Calculated properties

formula, symmetry, system, functional, remark, calculated energy gap [eV], lab value
α-SnS, "Pnma, no. 62", "ε_biax = +3% in the (100) plane, all other strains zero", SCAN, doubtful: the result may owe much to the strain of another method's geometry, 1.55, "unstrained SnS (Pnma): band gap 1.01 eV (powder, diffuse reflectance spectroscopy)"
Ba2SrTe3, "P-3m1, no. 164", -, r²SCAN0, -, 3.24, -
HgTe, "F-43m, no. 216", (001) in-plane biaxial strain of -1.5%, MN12-SX, -, 0.00, "unstrained HgTe (F-43m): band gap 0 eV (a semimetal, at an unstated temperature)"
HfSnTe3S, "P-1, no. 2", -, r²SCAN, -, 0.00, -